VAlC2 (space group R-3m, No. 166), on the lattice of AlNbC2 / r2SCAN / resistivity times mean free path, ρλ (in the basal plane): 16.37 10⁻¹⁶ Ω m² / resistivity times mean free path, ρλ (along c): 17.10 10⁻¹⁶ Ω m²
Au4Sc (space group I4/m, No. 87) / vdW-DF-C09 / volume: 17.4 Å³ per atom
GaYScN3 (space group P3m1, No. 156) / PBEsol / electron effective mass: 0.35 electron masses
NbRh3 (space group Pm-3m), on the lattice of HfRh3 / PBEsol / electron-phonon coupling constant λ: 0.267 / electrons' mean free path at 300 K: 11.43 nm
wurtzite BP, at 8 GPa / PBEsol / elastic Debye temperature: 1091 K; vs experiment: BP (F-43m) at ambient pressure: Debye temperature = 982 K
IrRu3 (space group Pm-3m, No. 221) / PBEsol / volume: 13.5 Å³ per atom
δ-Ni2Al3 (space group P-3m1, No. 164), +2% uniaxial strain along [0001] / PBEsol / density of states within about 0.2 eV of the Fermi level: 0.263 states/eV per atom / Drude plasma energy (mean over directions): 5.332 eV / Drude plasma energy (in the basal plane): 5.746 eV / Drude plasma energy (along c): 4.387 eV / resistivity times mean free path, ρλ (mean over directions): 13.63 10⁻¹⁶ Ω m² / resistivity times mean free path, ρλ (in the basal plane): 11.82 10⁻¹⁶ Ω m²
TiAgCuAl (space group P4mm) / PBEsol / lattice constant a: 2.817 Å / lattice constant c: 7.422 Å / density: 6.945 g/cm³ / mean distance to the nearest neighbour: 2.636 Å
GaIn2PSb2 (space group I-4m2, No. 119) / PET-OMAD-S (machine-learned potential) / bulk modulus: 50 GPa
Mo2CGe (space group P-6m2) / r2SCAN / elastic constant C13: 176.2 GPa / elastic constant C33: 495.9 GPa / elastic constant C44: 196.6 GPa / Drude plasma energy (mean over directions): 4.090 eV / Drude plasma energy (in the basal plane): 3.492 eV / Drude plasma energy (along c): 5.079 eV
beta-Sn, +2.4% biaxial strain in the (001) plane / WC / density of states within about 0.2 eV of the Fermi level: 0.496 states/eV per atom / mean Fermi velocity: 12.87 10⁵ m/s / Drude plasma energy (mean over directions): 9.167 eV / Drude plasma energy (in the basal plane): 9.477 eV / Drude plasma energy (along c): 8.514 eV / resistivity times mean free path, ρλ (mean over directions): 8.090 10⁻¹⁶ Ω m²
HgLiN (space group F-43m, No. 216) / PBEsol / volume: 13.3 Å³ per atom
Al2ScYN4 (space group P4mm, No. 99) / r2SCAN / density: 4.576 g/cm³ / mean distance to the nearest neighbour: 1.987 Å / lattice constant a: 3.213 Å / lattice constant c: 8.570 Å / mean distance from the Al site to its 6 nearest neighbours: 2.167 Å
Ga2Al2La (space group P-3m1, No. 164) / PBEsol / lowest optical phonon at the zone centre (negative if imaginary): 71.13 cm⁻¹
rhombohedral Al4C3, at 15 GPa / r2SCAN / electron effective mass: 0.34 electron masses
Mo3Ta (space group P4/mmm, No. 123) / PBEsol / mean Fermi velocity: 6.815 10⁵ m/s / Drude plasma energy (mean over directions): 7.790 eV / Drude plasma energy (in the basal plane): 7.780 eV / Drude plasma energy (along c): 7.809 eV / resistivity times mean free path, ρλ (mean over directions): 7.170 10⁻¹⁶ Ω m² / resistivity times mean free path, ρλ (in the basal plane): 7.191 10⁻¹⁶ Ω m²
MoTaC2 (space group P-6m2, No. 187) / PBEsol / density of states within about 0.2 eV of the Fermi level: 0.507 states/eV per atom / mean Fermi velocity: 3.729 10⁵ m/s / shear modulus (Hill average): 195.2 GPa / Young's modulus (Hill average): 491.4 GPa / elastic constant C11: 573.9 GPa / elastic constant C12: 224.7 GPa
B1 SrO, +1% biaxial strain in the (111) plane / PBEsol (remark: without LO-TO splitting) / highest zone-center phonon: 198 cm⁻¹; vs experiment: unstrained SrO (Fm-3m): highest zone-centre phonon = 224 cm⁻¹
Ag2S (space group Pn-3m, No. 224) / HSE06@PBE / theoretical smallest direct gap: 2.759 eV; vs experiment: Ag2S (low-temperature monoclinic, P21/c): band gap = 1.0 eV (298 K)
TiAl (space group P63/mmc, No. 194) / PBEsol / bulk modulus: 111 GPa; vs experiment: TiAl (γ, P4/mmm): bulk modulus = 111 GPa
zinc-blende ZnSe (space group F-43m) / PBEsol / lattice constant a: 5.630 Å / density: 5.374 g/cm³ / mean distance to the nearest neighbour: 2.438 Å / shortest distance from Zn to its first shell of neighbours: 2.438 Å / longest distance from Zn to its first shell of neighbours: 2.438 Å; vs experiment: a = 5.667 Å (cubic), density = 5.27 g/cm³ (300 K)
chalcopyrite GaLiTe2 (space group I-42d, No. 122), at 1 GPa / PBEsol / lattice constant a: 6.242 Å / lattice constant c: 11.68 Å / density: 4.844 g/cm³ / mean distance to the nearest neighbour: 2.628 Å / shortest distance from Te to its first shell of neighbours: 2.608 Å / longest distance from Te to its first shell of neighbours: 2.685 Å; vs experiment: GaLiTe2 (chalcopyrite, I-42d) at ambient pressure: a = 6.338, c = 11.701 Å (300 K, powder XRD)
rutile MgF2 (space group P42/mnm), +2% uniaxial strain along [001], other dimensions held / PBEsol / hole mass (harmonic mean over directions): 3.008 m_e / energy relative to the unstrained cell: 1.957 meV/atom / uniaxial stress, positive in tension: 3.721 GPa
MgGeN2 (space group R-3m, No. 166) / PBE / hole mass (harmonic mean over directions): 0.689 m_e